Q: What does HSEsol give for a sheet of CaCdBr4 in C2/m (1 layer)?
A: The calculated band gap is 4.54 eV.

Task: estimate the PET-OMat-S (machine-learned potential) result for OsRhAl2 (110) in Fm-3m, cubic (4.2 Å film).
Answer: surface energy 2.24 J/m2

Q: What does DFT-r2SCAN give for PbZnS2 (11-20) in R3m, rhombohedral (7.8 Å film)?
A: The electron affinity is 3.31 eV.

Q: What does DFT-PBE give for Sn3Ge3Se3Te2S in Amm2, orthorhombic?
A: The calculated band gap is 0.00 eV.

Q: What does DFT-PBE give for reidite-type hafnium silicate (001) (5.3 Å film)?
A: The electron affinity is 3.05 eV.

Q: What does SevenNet-l3i5+D3(BJ) (machine-learned potential) give for arsenic on the selenium site (site 1 of 2) in ordered In0.25Ga0.75Se0.5S0.5 in P3m1, trigonal (1 in 8)?
A: The substitution energy is 1.29 eV.

Task: estimate the HSE06@PBE result for a two-dimensional (2D) nanosheet of BiSbTe3.
Answer: electron affinity 4.23 eV

Task: estimate the DFT-r2SCAN result for Pd substituting for Ru (next to 6 Pt and 6 Ru) in Ru2Pt in R32 (1 in 16).
Answer: substitution energy 0.54 eV

Task: estimate the MACE-MPA-0 (machine-learned potential) result for ordered Mg0.5Cd0.5S0.5Se0.5 (11-20) in R3m, rhombohedral (8.3 Å film).
Answer: surface energy 0.38 J/m2

Q: What does HSE06@PBE give for tetragonal thallium indium diselenide (101) in I4/mcm, tetragonal (7.8 Å film)?
A: The ionization potential is 5.31 eV.

Task: estimate the DFT-r2SCAN result for lead on the germanium site (site 1 of 3) in ordered Sn0.5Ge0.5 in P3m1, trigonal (1 in 12).
Answer: density of states within about 0.4 eV of the Fermi level 0.130 states/eV per atom

Q: What does vdW-DF-cx give for bismuth on the selenium site (next to 3 Nb) in NbWSe4 in P-6m2, hexagonal (25% Bi)?
A: The density of states within about 0.4 eV of the Fermi level is 0.241 states/eV per atom.

Q: What does DFT-PBE give for Pt3PdBiSb7 in R3, rhombohedral?
A: The density of states within about 0.4 eV of the Fermi level is 0.287 states/eV per atom and the energy of mixing from Pt3PdBi8 and Pt3PdSb8 in the R-3 structure is 8.206 meV/atom.

Task: estimate the DFT-PBEsol result for InAl2SbAs2 (100) in Imm2, orthorhombic (6.3 Å film) (remark: doubtful: the gap is so narrow that the bands may be crossed or inverted).
Answer: calculated band gap 0.02 eV

Q: What does DFT-PBE give for PbSn4Se5 (110) in I4/mmm, tetragonal (9.0 Å film)?
A: The calculated band gap is 0.22 eV.

Q: What does DFT-r2SCAN give for the (0001) surface of TaSi in P63/mmc (14.8 Å film)?
A: The work function is 4.84 eV.

Q: What does PW91 give for SrPd2PAs in P4mm (remark: doubtful: it includes the strain energy of another functional's geometry)?
A: The formation energy is -0.78 eV/atom.

Task: estimate the DFT-PBEsol result for BaCa2Sb2 (11-20) in P-3m1, trigonal (10.2 Å film).
Answer: electron affinity 1.94 eV

Task: estimate the DFT-PBE result for V2Te3 in R-3.
Answer: lattice constant a 6.847 Å, lattice constant c 18.47 Å, density 6.441 g/cm³, mean distance to the nearest neighbour 2.752 Å and mean distance from V to its 6 nearest neighbours 2.761 Å

Task: estimate the DFT-PBE result for a neutral vacant thallium site in antiperovskite Ti3TlC (35-atom cell).
Answer: density of states within about 0.4 eV of the Fermi level 0.839 states/eV per atom

Task: estimate the HSE06@PBE result for diamond cubic silicon (111) in Fd-3m, cubic (6.3 Å film, hydrogen-capped).
Answer: ionization potential 5.27 eV

Q: What does WC give for a sheet of MoSeTe in R3m (2 layers) (remark: doubtful)?
A: The ionization potential is 4.21 eV.

Q: What does DFT-PBEsol give for VMoO2 (10-10) in P-3m1, trigonal (7.1 Å film) (remark: doubtful: it includes the strain energy of another functional's geometry)?
A: The surface energy is 0.88 J/m2.

Q: What does DFT-PBE give for the (100) surface of Mn2FeSn in Ama2 (8.6 Å film)?
A: The magnetic moment is 2.17 μB/atom.

Task: estimate the PET-OMAD-S (machine-learned potential) result for tellurium-I (10-11) (15.8 Å film) (remark: doubtful: the cells may differ in a second way, such as a distortion that only some of them made, so their differences needn't come from the stated change).
Answer: surface energy 0.17 J/m2

Task: estimate the DFT-r2SCAN result for SnSi5 in P2/m, monoclinic.
Answer: volume 22.2 Å³/atom

Task: estimate the MACE-MPA-0 (machine-learned potential) result for phosphorus on the tellurium site in B1 lead telluride (1 in 16).
Answer: substitution energy 1.60 eV

Q: What does DFT-r2SCAN give for rhombohedral LaCuO3 (11-20) (5.5 Å film) (remark: doubtful: it includes the strain energy of another functional's geometry)?
A: The surface energy is 0.95 J/m2.

Task: estimate the DFT (LDA) result for the (11-20) surface of ZnSnN2 in P-6m2 (7.3 Å film).
Answer: work function 4.66 eV
Measurements on ZnSnN2 (Pna21) find a work function of 4.04 eV (film, (001) face, UPS).

Q: What does HSEsol give for Pr2Ni2I in P63/mmc?
A: The magnetic moment is 1.00 μB/atom.

Q: What does DFT-PBEsol give for Pd2Ni5 (100) in C2/m, monoclinic (12.0 Å film)?
A: The surface energy is 2.49 J/m2.

Q: What does SevenNet-l3i5 (machine-learned potential) give for phosphorus on the oxygen site (site 3 of 5) in silica (SiO2) in C2, monoclinic (1 in 16)?
A: The substitution energy is 5.67 eV.